orthorhombic ZnSiN2 (Pna21), on the r2SCAN structure by evGW0 -> computed electronic band gap 5.5 eV
Cs₂W₃O₉(TeO₃) (P6₃) by r²SCAN -> shear modulus (isotropic average) 29.6 GPa, isotropic Young's modulus 75.7 GPa, Poisson coefficient ν in the isotropic approximation 0.278, elastic modulus C11 157 GPa, elastic modulus C12 63.9 GPa, elastic modulus C13 29.6 GPa
Li₂ZnGe (F4̄3m) by PBE0 -> formation energy per atom -0.4 eV per atom
zincblende MnS by B3LYP -> spin contribution to the Mn magnetic moment 4.27 μ_B; vs measured: ordered moment 5 μB (β, zinc blende, for Mn)
cubic SrTiO3 (Pm-3m) by revPBE+D3 -> B0 174 GPa; vs measured: bulk modulus 183 GPa (cubic, polycrystal, 293 K)
1T-CrTe2 (P-3m1) by r²SCANh -> cell length a 3.893 Å, c lattice constant 6.144 Å; vs measured: a = 3.788, c = 6.103 Å (powder X-ray diffraction)
CaMg₂Bi₂ (P3̄m1), after r2SCAN+rVV10 structural relaxation by G0W0 from PBE -> computed direct band gap 1.17 eV
Ag₃PO₄ (P4̄3n) by r²SCANh -> computed electronic band gap 1.5 eV
fcc Ca by HSEsol -> elastic modulus C33 23.2 GPa, elastic modulus C44 17.4 GPa, elastic modulus C66 17.4 GPa; vs measured: C44 16.3 GPa (fcc, single crystal, 295 K)
SrSn2Se4 (Fdd2) by optB86b-vdW (remark: it relaxed far from the starting structure) -> formation energy per atom -0.9 eV per atom
zircon-type NdVO₄ by HSE -> cell length a 7.358 Å, c lattice constant 6.415 Å; vs measured: a = 7.331, c = 6.436 Å (zircon, powder XRD Rietveld)
δ-MoN (P6₃mc) by PBE+D3 -> computed electronic band gap 0.0 eV; vs measured: band gap 0 eV (a metal, no gap)
inverse spinel NiFe2O4 (Imma) by revPBE -> B0 163 GPa; vs measured: NiFe2O4 (Fd-3m): bulk modulus 198.2 GPa (single crystal, from measured single-crystal elastic constants)
NdPt₂ (Fd3̄m) by r²SCAN+rVV10 -> formation energy per atom -1.1 eV per atom; vs measured: formation enthalpy -1.015 eV/atom (powder, direct synthesis calorimetry)
TmIn₃ (Pm3̄m) by vdW-DF2 -> average volume per atom 28 Å³ per atom; vs measured: volume 22.10 Å³/atom (diffraction)
tetragonal KN₃ by HSE06+D3 (remark: of the electrons alone, at long wavelengths) -> RI 1.58, birefringence δ 0.227; vs measured: size of the birefringence 0.14 (at 589 nm, approximate value)